Simulation summary

| compound | symmetry | case | functional | remark | result | experiment |
|---|---|---|---|---|---|---|
| orthorhombic Al3As2Sb | Imm2 | under biaxial strain of +3% in the (010) plane | r2SCAN meta-GGA | - | total energy per atom referenced to zero strain 19.55 meV per atom; average in-plane stress (tensile positive) 4.052 GPa | - |
| monoclinic AgPdSn | Cm | same cell size and shape as AgInSn | OFR2 | - | density of electronic states g(E) within roughly 0.2 eV on either side of the Fermi level 0.485 states/eV per atom; average electron speed at the Fermi level 5.953 10⁵ m/s | - |
| sphalerite-type CdSe | - | - | SCAN | - | electron effective mass m* 0.09 m_e | CdSe (F-43m): electron mass 0.119 m_e (film, doped, 10.5 nm, 4.2 K, cyclotron resonance) |
| monoclinic Mg2CdHgSe4 | Pm | - | r2SCAN meta-GGA | doubtful | orientationally averaged electronic relative permittivity εr,∞ 5.600; directionally averaged long-wavelength refractive index 2.366 | - |
| tetragonal CsAgMgTe2 | I-4m2 | - | GGA-PBEsol | - | lowest optical phonon frequency at Γ (imaginary shown as negative) 44.90 cm⁻¹; orientationally averaged electronic relative permittivity εr,∞ 6.360; directionally averaged long-wavelength refractive index 2.522; extraordinary minus ordinary refractive index -0.151 | - |
| tetragonal AuNi2Si | I4/mcm | - | r2SCAN meta-GGA | - | density of electronic states g(E) within roughly 0.4 eV on either side of the Fermi level 0.498 states/eV per atom | - |
| tetragonal TiMo5Si4 | P4/mmm | - | HSE06 hybrid DFT | - | mean atomic volume 14.2 Å³/atom | - |
| tetragonal Sr4Bi2O | I4mm | - | GGA-PBEsol | - | mean atomic volume 30.8 Å³/atom | - |
| tetragonal Ba2Au | I4/mmm | - | r2SCAN meta-GGA | - | mean atomic volume 41.9 Å³/atom | - |
| β-Sn | I4_1/amd | - | HSE06 hybrid DFT | - | mean atomic volume 27.3 Å³/atom | volume 27.06 Å³/atom (298 K, diffraction) |
| Ru5NiAl6 | P4/mmm | - | LAK | doubtful: it includes the strain energy of another functional's geometry | formation energy from the elements -0.74 eV per atom | - |
| Ta2GaC | R3m | - | GGA-PBEsol | - | mean atomic volume 14.0 Å³/atom | - |
| orthorhombic HfTiPd2W2 | Imm2 | uniaxial strain ε = +1.5% along [010] | r2SCAN meta-GGA | - | d_max from Hf to its first coordination shell 3.273 Å; average strain perpendicular to the loading direction -0.401 % | - |
| trigonal Nb2WRuC4 | P3m1 | - | r2SCAN meta-GGA | - | bulk resistivity at room temperature 36.1 μΩ·cm | - |
| CaMgAu2 | P4/mmm | - | vdW-DF | without LO-TO splitting | ω_max(Γ) 222 cm⁻¹ | - |
| monoclinic IrSbP | P2_1/c | under biaxial strain of +3% in the (001) plane | r2SCAN meta-GGA | doubtful | orientationally averaged electronic relative permittivity εr,∞ 19.20; directionally averaged long-wavelength refractive index 4.382 | - |
| La2Ni3Ge | P-6m2 | +0.5% biaxial strain in the (0001) plane | GGA-PBEsol | - | mean atomic volume 19.5 Å³/atom | - |
| LaAuTe2 | C2/m | - | r2SCAN+D4 | doubtful | orientationally averaged electronic relative permittivity εr,∞ 9.808; directionally averaged long-wavelength refractive index 3.132 | - |
| NiAs-type SnCu | P6_3/mmc | under biaxial strain of -1% in the (0001) plane | HISS | - | density of electronic states g(E) within roughly 0.2 eV on either side of the Fermi level 0.249 states/eV per atom; average electron speed at the Fermi level 14.04 10⁵ m/s | - |
| orthorhombic LaV2CoIr | Cmcm | - | r2SCAN+rVV10 | - | mean atomic volume 17.4 Å³/atom | - |
| WTiS2Se2 | R3m | - | HSE06 hybrid DFT | doubtful: it includes the strain energy of another functional's geometry | formation energy from the elements -0.97 eV per atom | - |
| Hf2Si | I4/mcm | - | r2SCAN meta-GGA | - | lowest optical phonon frequency at Γ (imaginary shown as negative) 109.1 cm⁻¹ | - |
| tetragonal W2Ir3Zn | P4/mmm | - | PET-OMat-S (machine-learned potential) | - | mean atomic volume 14.9 Å³/atom | - |
| Pt2Mo-type VNi2 | - | uniaxial strain ε = +1% along [001] | r2SCAN meta-GGA | - | mean atomic volume 11.1 Å³/atom | unstrained VNi2 (Immm): volume 11.57 Å³/atom (diffraction) |
| 4H-ZnS | - | 2.5 GPa | CHGNet 0.3.0 (machine-learned potential) | - | mean atomic volume 19.6 Å³/atom | ZnS (4-layer polytype, P63mc) at ambient pressure: volume 19.81 Å³/atom (diffraction) |
| MgScNO | P4/mmm | -2.4% uniaxial strain along [001] | DD-RSH-CAM | - | calculated electronic band gap 2.39 eV | - |
| Bi3O4Br | P4/mmm | - | GGA-PBEsol | - | electron effective mass m* 0.25 m_e | - |
| monoclinic CaPbGa2O5 | Cm | - | WC | doubtful: it includes the strain energy of another functional's geometry | alloy formation enthalpy from the Ima2 parent compounds Ca2Ga2O5 and Pb2Ga2O5 11.24 meV per atom | - |
| KLiCu2Br4 | I222 | +1% uniaxial strain along [010], other dimensions held | HSE06 hybrid DFT | - | mean nearest-neighbor separation 2.472 Å; shortest Cu–neighbor distance in the first coordination shell 2.282 Å; d_max from Cu to its first coordination shell 2.675 Å | - |
| monoclinic Be2ZnCdSe4 | Pc | - | DFT-LDA | doubtful: it includes the strain energy of another functional's geometry | alloy formation enthalpy from the Pna21 parent compounds BeZnSe2 and BeCdSe2 5.431 meV per atom | - |
| trigonal BS | P-3m1 | - | GW (G₀W₀@HSE06) | - | calculated smallest direct gap 5.065 eV | - |
| CdSc2SeTe3 | P1 | - | DFT-LDA | - | calculated electronic band gap 1.33 eV | - |